1. Cu3PSe4 [Pmn21]: DFT-HSE06 calculated least direct gap 1.29 eV, calculated band gap with spin-orbit coupling 1.25 eV, density 5.36 g/cm³, energy above competing phases -65 meV/atom; vs measured: optical gap = 1.4 eV (at room temperature, by diffuse reflectance, on a powder), band gap = 1.35 eV (optical band gap)
2. Ca3Al2P4 [C2/c]: DFT-HSE06 calculated least direct gap 1.93 eV
3. BaO6Se2Zn [P21/c]: DFT-HSE06 calculated least direct gap 5.34 eV, calculated band gap with spin-orbit coupling 5.24 eV; vs measured: BaO6Se2Zn (monoclinic): optical gap = 3.8 eV
4. vysotskite (PdS) [P42/m]: HSEsol calculated least direct gap 1.15 eV, calculated band gap with spin-orbit coupling 0.89 eV, density 6.88 g/cm³; vs measured: band gap = 1.6 eV (approximate, n-type), band gap = 1.6 eV, density = 6.6 g/cm³ (B34)
5. Fe7Ti3O15 [R-3]: DFT-HSE06 calculated least direct gap 1.48 eV
6. BaLi2MnO8V2 [P-3]: r²SCAN+U calculated least direct gap 2.71 eV
7. As2GeSe4 [R-3m]: HSE06+D3 calculated least direct gap 0.71 eV, calculated band gap with spin-orbit coupling 0.65 eV, density 5.93 g/cm³, energy above competing phases 55 meV/atom
8. AlCuHg2Te4 [I-42m]: DFT-HSE06 calculated least direct gap 0.99 eV, calculated band gap with spin-orbit coupling 0.72 eV
9. Be3O4Sr [P-62c]: DFT-HSE06 calculated least direct gap 5.74 eV
10. GeTe4Y4 [C2/m]: DFT-HSE06 calculated least direct gap 0.94 eV, calculated band gap with spin-orbit coupling 0.00 eV
11. B2O6SrZr [R-3]: DFT-HSE06 calculated least direct gap 6.52 eV
12. SrCaLaBiO6 [Pc]: DFT-HSE06 calculated least direct gap 4.33 eV, calculated band gap with spin-orbit coupling 4.10 eV, density 6.41 g/cm³, energy above competing phases -22 meV/atom